PBEsol run on ZrSi4C3Ge2 (R3m), at 3 GPa (remark: doubtful) finished: density of states within about 0.2 eV of the Fermi level = 0.317 states/eV per atom
PBEsol run on Cd3B2Ge3C2 (P-6m2) finished: density = 6.524 g/cm³, mean distance to the nearest neighbour = 2.189 Å, lattice constant a = 3.588 Å, lattice constant c = 13.71 Å, mean distance from the Cd site to its first shell of neighbours = 2.438 Å
SevenNet-l3i5+D3(BJ) (machine-learned potential) run on W2Mo2S7Se (P3m1) finished: formation energy = -0.93 eV/atom
LDA run on Pb2ZrNbO6 (P4/mmm) finished: volume = 13.4 Å³/atom
revPBE run on manganese monoselenide (P6_3/mmc), at 8 GPa (remark: not the ground state; doubtful) finished: volume = 17.6 Å³/atom; vs experiment: MnSe (P63mc) at ambient pressure: volume = 24.70 Å³/atom (diffraction)
AM05 run on SrSnN2 (P4/nmm), on the lattice of SrTiN2 finished: calculated band gap = 0.25 eV
PBEsol run on MnCo3 (P4/mmm), -1% biaxial strain in the (001) plane finished: volume = 11.0 Å³/atom
PBEsol run on Co2Cu3Al2 (R3m) finished: net magnetic moment = 0.37 μB/atom